Simulation summary

formula; symmetry; functional; volume [Å^3/atom]; measured
monoclinic OsInO₄; P2/c, No. 13; DFT (r2SCAN); 11.8; -
monoclinic NiZnSi₂O₆; C2/c, No. 15; r2SCAN+U; 10.8; -
Au9Si2O8(NO3); P1; DFT (r2SCAN); 15.1; -
monoclinic HgMg₁₁Ba; C2/m, No. 12; r2SCAN+rVV10; 24.6; -
tetragonal Ga₂Cu₂Sm; P4/nmm, No. 129; DFT (r2SCAN); 17.2; -
Y3C2; P-3m1; r2SCAN+D4; 21.1; -
MnSn2O6; P42/mnm; DFT (r2SCAN); 11.1; -
rock salt CaS; Fm3̄m, No. 225; DFT (r2SCAN); 23.1; volume = 23.03 Å³/atom (diffraction)
cubic SnSi₂₃; Pm3̄n, No. 223; DFT (r2SCAN); 22.1; -
triclinic NbBi₁₅Lu₁₆O₄₈; P1, No. 1; DFT (r2SCAN); 15.1; -
ScPt2Si; Cmcm; DFT (r2SCAN); 15.9; -
α-Dy₂S₃; -; HSE06+D3; 20.4; volume = 21.38 Å³/atom (diffraction)
orthorhombic SnAu₂Cs₂S₄; Fddd, No. 70; r2SCAN+rVV10; 29.6; volume = 29.98 Å³/atom (diffraction)
triclinic WZr₁₆Pb₁₅O₄₈; P1, No. 1; DFT (r2SCAN); 14.6; -
rock salt YTe; Fm3̄m, No. 225; r2SCAN+rVV10; 29.0; volume = 28.57 Å³/atom (diffraction)
Ce2Mn3Cu9P7; P-6; DFT (r2SCAN); 14.6; volume = 14.88 Å³/atom (173 K, diffraction)